Computed values

| Crystal | Space group | System | Theory | Result | measured |
|---|---|---|---|---|---|
| chalcopyrite silver indium ditelluride | - | - | TM | calculated largest Eg near the Fermi energy 0.385 eV; calculated occupied-unoccupied gap 0.385 eV | band gap 1.04 eV |
| Ga2SeTe2 | Cc | (010) surface, 14.0 Å film | DFT (PBEsol) | conduction band minimum below the vacuum level 4.3 eV | - |